{"formula": "Mg₂OS", "sg": "Cm", "xc": "r²SCAN+D3(BJ)-ATM", "formation energy [eV/atom]": -2.2}
{"formula": "Ca₂BaSeO₆", "sg": "R3̄", "xc": "r²SCAN", "formation energy [eV/atom]": -2.2}
{"formula": "ordered Cs₀.₅Rb₁.₅CoO₂", "sg": "Amm2", "xc": "Hartree-Fock", "largest spin moment on one atom [μB]": 2.874}
{"formula": "Pd2AuSn", "sg": "Fm-3m", "xc": "PBEsol", "lowest optical phonon at the zone centre (negative if imaginary) [cm⁻¹]": 118.8}
{"formula": "Cr₃Sr₂As₂O₂", "sg": "I4̄m2", "case": "pressurized to 4 GPa", "xc": "HISS", "density of states within about 0.2 eV of the Fermi level [states/eV per atom]": 0.193, "spin polarisation near the Fermi level [%]": 2.95, "largest spin moment on one atom [μB]": 3.813, "experimental value": "Cr3Sr2As2O2 (I4/mmm) at ambient pressure: ordered moment 2.19 μB (for Cr, 4 K, neutron powder diffraction)"}
{"formula": "InSeF", "sg": "P6₃mc", "xc": "PBEsol", "formation energy [eV/atom]": -1.3}
{"formula": "wurtzite-stannite CdCu₂GeS₄", "xc": "PBEsol", "highest zone-centre vibration of the computed cell [cm⁻¹]": 382.4}
{"formula": "NiLaN₂", "sg": "P4/mmm", "xc": "r²SCAN+rVV10", "density of states within about 0.4 eV of the Fermi level [states/eV per atom]": 0.842}
{"formula": "InZn₂PN₄", "sg": "Pmn2₁", "xc": "WC", "remark": "doubtful", "hole mass (harmonic mean over directions) [m_e]": 0.951}
{"formula": "AlRu₃Ta₂", "sg": "Cmmm", "xc": "PBEsol", "volume [Å³/atom]": 15}
{"formula": "Ca2MgNAs", "sg": "P4/mmm", "case": "on the lattice of Ca2MgNSb", "xc": "LDA", "lowest optical phonon at the zone centre (negative if imaginary) [cm⁻¹]": 47.01}
{"formula": "Y6AlSnC2", "sg": "Fm-3m", "xc": "PBEsol", "volume [Å³/atom]": 23}
{"formula": "CoPt2Ni", "sg": "P2/m", "case": "+2.4% biaxial strain in the (001) plane", "xc": "EAM (force field)", "lowest optical phonon at the zone centre (negative if imaginary) [cm⁻¹]": 77.32}
{"formula": "In₂CoSc₃", "sg": "P4/mmm", "case": "+2.4% (110) biaxial strain", "xc": "WC", "density of states within about 0.2 eV of the Fermi level [states/eV per atom]": 0.561, "largest spin moment on one atom [μB]": 0.846}
{"formula": "PtAl₃Mo₄", "sg": "Cmm2", "xc": "r²SCAN", "formation energy [eV/atom]": -0.2}
{"formula": "BiAgO₂", "sg": "R3̄m", "xc": "PBEsol", "energy relative to the C2/m structure [meV/atom]": 29.28}